Simulation summary

Task: estimate the r2SCAN result for orthorhombic Ru2Ge3.
Answer: volume 15.2 Å³/atom
Experiment gives Ru2Ge3 (Pbcn) a volume of 15.11 Å³/atom (diffraction).

Task: estimate the Meep, on r²SCAN+rVV10 result for tetragonal Sc2IrGa8 [P4/mmm, No. 123].
Answer: wire-grid extinction ratio at 248 nm 27.7 dB and wire-grid transmittance at 248 nm 52 %

Q: What does Boltzmann equation in r²SCAN+rVV10 give for rhombohedral Ge3Te4 [R-3m, No. 166]?
A: The mean width of the phonons, as a share of their frequency, at 300 K by the Boltzmann equation in r2SCAN is 2.59 %.

Task: estimate the HSE06 result for rhombohedral Na4Cu3FeO8 [R-3m, No. 166].
Answer: free path beyond which half of the heat is carried at 300 K by the Boltzmann equation in HSE06 32.2 nm, share of the heat-carrying phonons' scattering that is by four-phonon collisions at 300 K by the Boltzmann equation in HSE06 5.1 % and rise in the lattice thermal conductivity in HSE06 at 300 K with one isotope of each element 0.72 %

Task: estimate the r²SCAN+rVV10 result for rhombohedral In2(CN2)3 [R-3c, No. 167].
Answer: calculated band gap 2.64 eV

Task: estimate the r2SCAN result for the (103) surface of NaAg2In5 [Immm].
Answer: work function 3.98 eV

Q: What does r²SCANh give for monoclinic Ba(SCN)Cl [P21/m, No. 11]?
A: The calculated least direct gap is 5.34 eV, the calculated band gap with spin-orbit coupling is 5.21 eV, the density is 3.26 g/cm³ and the energy above competing phases is 89 meV/atom.

Task: estimate the HSE06, without spin-orbit coupling result for rhombohedral C60 polymer (C).
Answer: calculated band gap in the photodiode 1.32 eV